Mn6Ni16Si7 G-phase / DFT (r2SCAN) / V/N: 11.6 Å³/atom [observed: volume 11.96 Å³/atom (diffraction)]
VO2 (Pnma) / r2SCAN+U / magnetic moment on the vanadium atom: 0.76 μ_B
rhombohedral La12Co7Al (R-3) / DFT (r2SCAN) / electric field gradient V_zz at Al: 1.99 ×10²¹ V/m² / EFG asymmetry parameter η at the Al site: 0.00 / unsigned quadrupole coupling constant (QCC) of Al: 7.04 MHz / highest-frequency Al NQR line: 2.11 MHz
rhombohedral BaPtSn2 (R-3m) / DFT (r2SCAN) / V/N: 28.5 Å³/atom
rhombohedral ZnAl (R-3m) / DFT (r2SCAN) / enthalpy of formation: 0.03 eV atom⁻¹
trigonal CaLa2N (P-3m1) / r2SCAN+rVV10 / unsigned quadrupole coupling constant (QCC) of La: 13.2 MHz / highest-frequency La NQR line: 2.84 MHz / electric field gradient V_zz at N: 0.10 ×10²¹ V/m² / EFG asymmetry parameter η at the N site: 0.00 / unsigned quadrupole coupling constant (QCC) of N: 0.048 MHz / highest-frequency N NQR line: 0.036 MHz
orthorhombic PtRuO4 (Cmmm) / DFT (r2SCAN) / net magnetization: 0.00 μB per atom
Rb2PtH6 (Fm-3m) / r2SCAN shifted to the HSE06 gap / direct absorption onset at α = 10 μm⁻¹: 5.29 eV / α_dir(589 nm): 0.00 per μm / ideal solar cell efficiency for a 0.5 μm thick absorber with direct absorption only: 0.0 %
Sc2NiPdBi2 (Pm) / DFT (r2SCAN) / Bader partial charge averaged over Sc sites: 1.56 e / Bader partial charge averaged over Ni sites: -0.85 e / Bader partial charge averaged over Pd sites: -1.16 e / Bader partial charge averaged over Bi sites: -0.56 e
monoclinic NiInTaSe3 (P21/m) / DFT (r2SCAN) / ω_p: 0.70 eV / v_F,rms: 2.14 ×10⁵ m/s / ρλ: 236 ×10⁻¹⁶ Ω m² / smallest intraband plasma frequency: 0.36 eV / Drude plasma energy (maximum over directions): 1.06 eV / resistivity–mean free path product along the best axis: 108 ×10⁻¹⁶ Ω m²
tetragonal Ti2TcGa (P4/mmm) / DFT (r2SCAN) / average interband ε₂ between 800 and 2500 nm: 28
hexagonal Zr3Co2IrGa3 (P-62m) / DFT (r2SCAN) / imaginary part of the dielectric constant due to interband transitions at 0.5 eV: 58 / imaginary part of the dielectric constant due to interband transitions at 0.75 eV: 19 / imaginary part of the dielectric constant due to interband transitions at 1 eV: 16 / imaginary part of the dielectric constant due to interband transitions at 1.25 eV: 16 / imaginary part of the dielectric constant due to interband transitions at 1.5 eV: 17 / imaginary part of the dielectric constant due to interband transitions at 2 eV: 27